Computed values

compound & symmetry & system & theory & remark & result & experiment \\
\hline
WTaS4 & P-3m1 & neutral S-on-W antisite defect, cell size N_atoms = 48 & r²SCAN & - & mean density of states in a window of roughly ±0.4 eV centred on E_F 0.398 states/eV per atom & - \\
TaNb4CN4 & P3m1 & neutral B interstitial defect, cell size N_atoms = 40 & PBE & - & largest displacement magnitude among host-lattice atoms 0.072 Å & - \\
HfZr4C2N3 & Cm & - & PBEsol & - & mean density of states in a window of roughly ±0.4 eV centred on E_F 0.259 states/eV per atom & - \\
CoCu3 & R-3m & - & MEAM (force field) & - & lowest zone-centre optic mode frequency (negative when imaginary) 78.67 1/cm & - \\
ordered Hg0.5Zn0.5Se(11-20) surface & P3m1 & t_film = 8.3 Å & r²SCAN & - & ionization energy 5.9 eV & - \\
Sb2S3 & C2/m & - & PBE+D3(BJ) & - & average volume per atom 24 A^3/atom & Sb2S3 (Pnma): volume 24.38 Å³/atom (293 K, diffraction) \\
InSb-IV & Cmcm & neutral In vacancy (site 1 of 2), cell size N_atoms = 24 & BLYP & - & mean density of states in a window of roughly ±0.4 eV centred on E_F 0.402 states/eV per atom & - \\
Zn5SeTe4 & R3m & (11-20) surface, 4.2 Å film & r²SCAN & - & nearest-neighbor distance averaged over all atoms 2.511 Å; extent of the slab's atomic coordinates along the surface normal 2.671 Å; shortest nearest-neighbor distance 2.374 Å & - \\
GeSb2Te4(10-11) surface & R-3m & t_film = 3.7 Å & PBEsol & - & γ_surf 0.4 J m⁻² & - \\
ZrCuSiAs(1 0 0) surface & P4/nmm & t_film = 3.6 Å & optB88-vdW & doubtful: it includes the strain energy of another functional's geometry & γ_surf 1.6 J m⁻² & - \\
Al2PAs & R3m & neutral P-on-As antisite, 52-atom cell & r2SCAN+D3(BJ) & - & calculated widest band gap in the vicinity of the Fermi level 1.778 eV; calculated E_gap (HOMO-LUMO) 1.778 eV & - \\
Al2NP(11-20) surface & P3m1 & t_film = 7.0 Å & HSE06 & - & E_vac − E_CBM 3.4 eV & - \\